## tetragonal zirconium silicon selenide (P4/nmm)
MACE-MPA-0 (machine-learned potential) results
volume per atom: 18.6 Å³ per atom
measured: volume 18.30 Å³/atom (diffraction)

## rhombohedral LaYSc2O6 (lanthanum yttrium scandium oxide) (R32)
HSE06 hybrid DFT results
calculated direct gap Eg,dir: 5.637 eV

## trirutile zinc tantalate
PET-OMat-S (machine-learned potential) results
remark: without LO-TO splitting
maximum zone-center phonon frequency (no LO-TO splitting): 853 cm⁻¹

## trigonal W2SeTe3 (P3m1)
DFT-LDA results
remark: doubtful: it includes the strain energy of another functional's geometry
formation energy: -0.21 eV atom⁻¹

## tetragonal Sr2NbTiO6 (strontium niobium titanium oxide) (I4/m)
MACE-MPA-0 (machine-learned potential) results
lowest optical-branch frequency at the BZ center (negative for an imaginary mode): -28.28 cm⁻¹

## Ta3NbCo8 (P3m1)
DFT-LDA results
magnetic moment: 0.00 μB per atom

## Ti4Fe2O (C2/m)
PET-OMAD-S (machine-learned potential) results
GH: 92.39 GPa
Hill-averaged Young's modulus: 233.7 GPa
Poisson's ratio (Voigt–Reuss–Hill average): 0.265
longitudinal wave velocity of the polycrystalline aggregate: 6.962 km/s
polycrystalline shear wave velocity: 3.937 km/s
Debye temperature derived from elastic moduli: 558.7 K

## tetragonal HfTiN2 (hafnium titanium nitride) (P4/mmm), at 4 GPa
GGA-PBEsol results
ΔV/V: -1.332 %